DFT results

Compound & Space group & Functional & Theoretical band-gap energy [eV] & observed \\
\hline
ordered K$_{0.2}$Na$_{0.8}$I & Immm, #71 & HSE06 & 4.7 & - \\
BaIn$_2$Se$_4$ & Cccm, #66 & HSE06 & 2.8 & BaIn2Se4 (Fddd): band gap = 2.62 eV (single crystal, 11 K, optical energy gap) \\
Rb3CoO4 & Imm2 & HSE06 & 3.0 & - \\
Li2CaPbCl6 & R3 & HSE06 & 5.2 & - \\
Cu6SnWS8 & P-4m2 & HSE06 & 0.6 & - \\
TiAsTe & Immm, #71 & HSE06 & 0.0 & - \\
Ti$_2$NbMo$_5$ & I4/mmm, #139 & r²SCAN & 0.0 & - \\
LiTl2AgTe4 & I-4 & HSE06 & 0.8 & - \\
Cs$_2$TeI$_2$Br$_4$ & I4/mmm, #139 & HSE06 & 1.9 & Cs2TeI2Br4 (alloy, Fm-3m): optical gap = 1.73 eV (300 K, UV-visible absorption onset) \\
SrCaSi & P4/nmm, #129 & HSE06 & 0.8 & - \\
Rb$_2$CoBr$_5$ & Pmmm, #47 & HSE06 & 0.0 & - \\
CaNiSbO(PO$_4$)$_2$ & Pnma, #62 & HSE06 & 0.6 & - \\
C$_8$H$_8$N$_2$Se & P2$_1$/c, #14 & HSE06 & 3.9 & - \\
FeRhGe$_2$ & Pmc2$_1$, #26 & r²SCAN & 0.0 & - \\
LaCm$_3$(PO$_4$)$_4$ & Cm, #8 & r²SCAN & 4.6 & - \\
C$_{30}$H$_{40}$FeN$_2$S$_6$ & P$\bar{1}$, #2 & r2SCAN+rVV10 & 0.3 & - \\
CaGaP & Pnma, #62 & HSE06 & 0.0 & - \\
RbYGeS$_3$ & P2$_1$/m, #11 & HSE06 & 1.7 & - \\
La$_3$SnTe$_2$ & Immm, #71 & r2SCAN+rVV10 & 0.0 & - \\
BaSrCd2F8 & I-4 & HSE06 & 6.6 & - \\
Sc$_8$GeAs$_3$Te$_4$ & R$\bar{3}$m, #166 & r²SCAN & 0.0 & - \\
RbHgAlF6 & P312 & HSE06 & 5.3 & - \\
AuAs2 & Pnnm & HSE06 & 0.0 & - \\
lead(II) phosphate & C2/c, #15 & HSE06 & 4.6 & - \\
C10H8N2O3S & P-1 & r2SCAN+rVV10 & 2.9 & - \\
RbAgPuTe$_2$S & P2$_1$/m, #11 & HSE06 & 0.0 & - \\
C12H14N2O2 & P-1 & HSE06 & 2.9 & - \\
chalcopyrite cadmium silicon arsenide & - & HSE06 & 1.4 & band gap = 1.55 eV \\
Ra$_2$AcNbO$_6$ & C2/m, #12 & HSE06 & 4.5 & - \\
V$_3$Mn$_8$Ga & P3m1, #156 & r²SCAN & 0.0 & - \\
Cs$_4$BaU$_3$S$_{12}$ & Im$\bar{3}$m, #229 & r2SCAN+rVV10 & 0.7 & - \\
C12H16N6Zn & Fddd & r2SCAN+rVV10 & 3.2 & - \\